Computed values

Formula	Symmetry	Case	Theory	Atomic volume [Å3/atom]	lab value
Zr2GdN3	P-3m1, No. 164	-	r2SCAN	13.0	-
Li6O5AsCl	F-43m, No. 216	-	r2SCAN	11.3	-
PdCoFe5V	P4/mmm, No. 123	-	r2SCAN	12.4	-
AlZnPt2	P4/mmm, No. 123	-	r2SCAN	14.3	-
InSi54As18	P-3m1, No. 164	-	r2SCAN	22.9	-
TaIrSi	F-43m	-	r2SCAN	17.3	TaIrSi (Pnma): volume = 14.64 Å³/atom (diffraction)
Tl4GeS3	P2_1/m, No. 11	-	vdW-DF3-opt2	29.1	-
Sr7LaIr4Nb4O24	P1	-	r2SCAN	12.7	-
NiP	Cmc21	-	r2SCAN	12.2	NiP (Pbca): volume = 12.72 Å³/atom (diffraction)
Al12Cd4BaTe3Se6S12	Fmm2, No. 42	-	r2SCAN	26.1	-
V2O5	P4/n, No. 85	without spin polarization	r²SCAN+U	12.6	V2O5 (Pmmn): volume = 12.91 Å³/atom (diffraction)
AuGeP	R3m	-	r2SCAN	21.8	-
In7Cd15HgCu8BS32	P1, No. 1	-	r²SCANh	22.7	-
Sr15LaBiCr15O64	P-4	-	r2SCAN	14.0	-
Ga7Mo16B16	Pmm2, No. 25	-	revTPSS	11.1	-
W3TiGaSi8N16	P-6m2, No. 187	-	r2SCAN	11.9	-
Sc2ZnO4 spinel	-	-	HSE06	11.9	-
TiHf29O32N18	Cm, No. 8	-	r2SCAN	13.9	-
NbTe2	R-3c	-	r²SCAN+D4	28.9	NbTe2 (C2/m): volume = 26.20 Å³/atom (diffraction)
Tl2GeO3	Cc, No. 9	-	r2SCAN	18.6	-
full-Heusler Pd2MgSb	-	-	r²SCAN+rVV10	16.9	-
Ge2Si	P42/ncm	-	r2SCAN	22.6	-
Ir3InTe2S3	P2_12_12_1, No. 19	-	r²SCAN+rVV10	18.6	-
AcB6	Pm-3m, No. 221	-	r2SCAN	10.6	-